1. LSO (Lu2O5Si): r²SCAN lattice contribution to the thermal conductivity at room temperature, maximized over direction (Boltzmann equation, r2SCAN functional) 3.71 W/m·K
2. As4CaGd2Th (R-3m), temperature: 300: r²SCAN+rVV10 (remark: without scattering by spins) lattice contribution to the thermal conductivity at room temperature, maximized over direction (Boltzmann equation, r2SCAN functional) 8.26 W/m·K, mean κ_lat at room temperature with no phonon–isotope scattering (r2SCAN phonon BTE) 7.01 W/m·K, κL along a at room temperature (BTE, r2SCAN) 8.26 W/m·K, lattice thermal cond. κ_latt ∥ b (T = 300 K, r2SCAN, Boltzmann eq.) 8.26 W/m·K, phonon thermal conductivity along the c axis at room temperature from r2SCAN Boltzmann transport calculations 4.28 W/m·K
3. famatinite As4Ga3In, temperature: 300: r²SCAN+rVV10 lattice contribution to the thermal conductivity at room temperature, maximized over direction (Boltzmann equation, r2SCAN functional) 22.58 W/m·K, mean κ_lat at room temperature with no phonon–isotope scattering (r2SCAN phonon BTE) 22.24 W/m·K, four-phonon (4ph) share of scattering among the phonons responsible for heat transport at room temperature from the Peierls–Boltzmann equation in r2SCAN 9.7 %, r2SCAN BTE mean free path Λ50 at 50% thermal conductivity accumulation at room temperature 256.6 nm, κL along a at room temperature (BTE, r2SCAN) 22.58 W/m·K, lattice thermal cond. κ_latt ∥ b (T = 300 K, r2SCAN, Boltzmann eq.) 22.58 W/m·K
4. YGe2Si6O (R-3m): r²SCAN lattice contribution to the thermal conductivity at room temperature, maximized over direction (Boltzmann equation, r2SCAN functional) 32.28 W/m·K
5. trigonal Mg3Sb2, temperature: 300: r²SCAN lattice contribution to the thermal conductivity at room temperature, maximized over direction (Boltzmann equation, r2SCAN functional) 1.40 W/m·K, mean κ_lat at room temperature with no phonon–isotope scattering (r2SCAN phonon BTE) 1.38 W/m·K, four-phonon (4ph) share of scattering among the phonons responsible for heat transport at room temperature from the Peierls–Boltzmann equation in r2SCAN 16.6 %, r2SCAN BTE mean free path Λ50 at 50% thermal conductivity accumulation at room temperature 6.4 nm, κL along a at room temperature (BTE, r2SCAN) 1.34 W/m·K, lattice thermal cond. κ_latt ∥ b (T = 300 K, r2SCAN, Boltzmann eq.) 1.34 W/m·K [lab value: thermal conductivity = 1.55 W/(m K) (single crystal, in the basal plane, steady state below 300 K)]
6. K6NaGeVO8 (P-1): r²SCAN lattice contribution to the thermal conductivity at room temperature, maximized over direction (Boltzmann equation, r2SCAN functional) 0.87 W/m·K
7. Al2O5Si (I4_1/amd), temperature: 300: r²SCAN lattice contribution to the thermal conductivity at room temperature, maximized over direction (Boltzmann equation, r2SCAN functional) 23.58 W/m·K, mean κ_lat at room temperature with no phonon–isotope scattering (r2SCAN phonon BTE) 18.87 W/m·K, four-phonon (4ph) share of scattering among the phonons responsible for heat transport at room temperature from the Peierls–Boltzmann equation in r2SCAN 6.8 %, r2SCAN BTE mean free path Λ50 at 50% thermal conductivity accumulation at room temperature 29.1 nm, κL along a at room temperature (BTE, r2SCAN) 23.58 W/m·K, lattice thermal cond. κ_latt ∥ b (T = 300 K, r2SCAN, Boltzmann eq.) 23.58 W/m·K [lab value: Al2O5Si (sillimanite, Pnma): thermal conductivity = 9.09 W/(m K) (polycrystal, 298 K)]
8. AgZn2BO4 (I-42m): r²SCAN lattice contribution to the thermal conductivity at room temperature, maximized over direction (Boltzmann equation, r2SCAN functional) 7.25 W/m·K
9. CuAu-ordered AlGaN2 (P-4m2), temperature: 300: r²SCAN lattice contribution to the thermal conductivity at room temperature, maximized over direction (Boltzmann equation, r2SCAN functional) 158.41 W/m·K, mean κ_lat at room temperature with no phonon–isotope scattering (r2SCAN phonon BTE) 154.72 W/m·K, four-phonon (4ph) share of scattering among the phonons responsible for heat transport at room temperature from the Peierls–Boltzmann equation in r2SCAN 2.1 %, r2SCAN BTE mean free path Λ50 at 50% thermal conductivity accumulation at room temperature 326.4 nm, κL along a at room temperature (BTE, r2SCAN) 158.41 W/m·K, lattice thermal cond. κ_latt ∥ b (T = 300 K, r2SCAN, Boltzmann eq.) 158.41 W/m·K
10. GaP2Rb (P2_1), temperature: 300: r²SCAN lattice contribution to the thermal conductivity at room temperature, maximized over direction (Boltzmann equation, r2SCAN functional) 2.71 W/m·K, mean κ_lat at room temperature with no phonon–isotope scattering (r2SCAN phonon BTE) 2.22 W/m·K, four-phonon (4ph) share of scattering among the phonons responsible for heat transport at room temperature from the Peierls–Boltzmann equation in r2SCAN 7.3 %, r2SCAN BTE mean free path Λ50 at 50% thermal conductivity accumulation at room temperature 29.3 nm, κL along a at room temperature (BTE, r2SCAN) 2.70 W/m·K, lattice thermal cond. κ_latt ∥ b (T = 300 K, r2SCAN, Boltzmann eq.) 2.67 W/m·K
11. ScGaO3 (P63cm): r²SCAN lattice contribution to the thermal conductivity at room temperature, maximized over direction (Boltzmann equation, r2SCAN functional) 13.27 W/m·K
12. O2Si7Y2 (R-3m), temperature: 300: r²SCAN lattice contribution to the thermal conductivity at room temperature, maximized over direction (Boltzmann equation, r2SCAN functional) 20.25 W/m·K, mean κ_lat at room temperature with no phonon–isotope scattering (r2SCAN phonon BTE) 15.54 W/m·K, four-phonon (4ph) share of scattering among the phonons responsible for heat transport at room temperature from the Peierls–Boltzmann equation in r2SCAN 5.9 %, r2SCAN BTE mean free path Λ50 at 50% thermal conductivity accumulation at room temperature 30.1 nm, κL along a at room temperature (BTE, r2SCAN) 20.25 W/m·K, lattice thermal cond. κ_latt ∥ b (T = 300 K, r2SCAN, Boltzmann eq.) 20.25 W/m·K
13. AgCu4O8Y (I-4), temperature: 300: r²SCAN lattice contribution to the thermal conductivity at room temperature, maximized over direction (Boltzmann equation, r2SCAN functional) 8.81 W/m·K, mean κ_lat at room temperature with no phonon–isotope scattering (r2SCAN phonon BTE) 6.95 W/m·K, four-phonon (4ph) share of scattering among the phonons responsible for heat transport at room temperature from the Peierls–Boltzmann equation in r2SCAN 7.7 %, r2SCAN BTE mean free path Λ50 at 50% thermal conductivity accumulation at room temperature 60.2 nm, κL along a at room temperature (BTE, r2SCAN) 5.97 W/m·K, lattice thermal cond. κ_latt ∥ b (T = 300 K, r2SCAN, Boltzmann eq.) 5.97 W/m·K
14. O12Rb2Sb2UW (Pmc2_1), temperature: 300: r²SCAN lattice contribution to the thermal conductivity at room temperature, maximized over direction (Boltzmann equation, r2SCAN functional) 1.21 W/m·K, mean κ_lat at room temperature with no phonon–isotope scattering (r2SCAN phonon BTE) 1.12 W/m·K, four-phonon (4ph) share of scattering among the phonons responsible for heat transport at room temperature from the Peierls–Boltzmann equation in r2SCAN 11.0 %, r2SCAN BTE mean free path Λ50 at 50% thermal conductivity accumulation at room temperature 1.6 nm, κL along a at room temperature (BTE, r2SCAN) 1.21 W/m·K, lattice thermal cond. κ_latt ∥ b (T = 300 K, r2SCAN, Boltzmann eq.) 1.07 W/m·K
15. orthorhombic GeMgN2: r²SCAN lattice contribution to the thermal conductivity at room temperature, maximized over direction (Boltzmann equation, r2SCAN functional) 67.64 W/m·K
16. ScSiTe3 (R-3), temperature: 300: r²SCAN+rVV10 lattice contribution to the thermal conductivity at room temperature, maximized over direction (Boltzmann equation, r2SCAN functional) 6.73 W/m·K, mean κ_lat at room temperature with no phonon–isotope scattering (r2SCAN phonon BTE) 5.00 W/m·K, four-phonon (4ph) share of scattering among the phonons responsible for heat transport at room temperature from the Peierls–Boltzmann equation in r2SCAN 6.0 %, r2SCAN BTE mean free path Λ50 at 50% thermal conductivity accumulation at room temperature 65.8 nm, κL along a at room temperature (BTE, r2SCAN) 6.73 W/m·K, lattice thermal cond. κ_latt ∥ b (T = 300 K, r2SCAN, Boltzmann eq.) 6.73 W/m·K
17. CrO4W (C2/m), temperature: 300: r²SCAN (remark: without scattering by spins) lattice contribution to the thermal conductivity at room temperature, maximized over direction (Boltzmann equation, r2SCAN functional) 51.68 W/m·K, mean κ_lat at room temperature with no phonon–isotope scattering (r2SCAN phonon BTE) 36.26 W/m·K, κL along a at room temperature (BTE, r2SCAN) 26.32 W/m·K, lattice thermal cond. κ_latt ∥ b (T = 300 K, r2SCAN, Boltzmann eq.) 51.68 W/m·K, phonon thermal conductivity along the c axis at room temperature from r2SCAN Boltzmann transport calculations 29.41 W/m·K
18. CuScTe2 (P3m1), temperature: 300: r²SCAN lattice contribution to the thermal conductivity at room temperature, maximized over direction (Boltzmann equation, r2SCAN functional) 3.97 W/m·K, mean κ_lat at room temperature with no phonon–isotope scattering (r2SCAN phonon BTE) 3.70 W/m·K, four-phonon (4ph) share of scattering among the phonons responsible for heat transport at room temperature from the Peierls–Boltzmann equation in r2SCAN 14.6 %, r2SCAN BTE mean free path Λ50 at 50% thermal conductivity accumulation at room temperature 49.3 nm, κL along a at room temperature (BTE, r2SCAN) 3.97 W/m·K, lattice thermal cond. κ_latt ∥ b (T = 300 K, r2SCAN, Boltzmann eq.) 3.97 W/m·K
19. B2S4Zn (I-4), temperature: 300: r²SCAN lattice contribution to the thermal conductivity at room temperature, maximized over direction (Boltzmann equation, r2SCAN functional) 18.67 W/m·K, mean κ_lat at room temperature with no phonon–isotope scattering (r2SCAN phonon BTE) 18.32 W/m·K, four-phonon (4ph) share of scattering among the phonons responsible for heat transport at room temperature from the Peierls–Boltzmann equation in r2SCAN 3.1 %, r2SCAN BTE mean free path Λ50 at 50% thermal conductivity accumulation at room temperature 181.6 nm, κL along a at room temperature (BTE, r2SCAN) 16.99 W/m·K, lattice thermal cond. κ_latt ∥ b (T = 300 K, r2SCAN, Boltzmann eq.) 16.99 W/m·K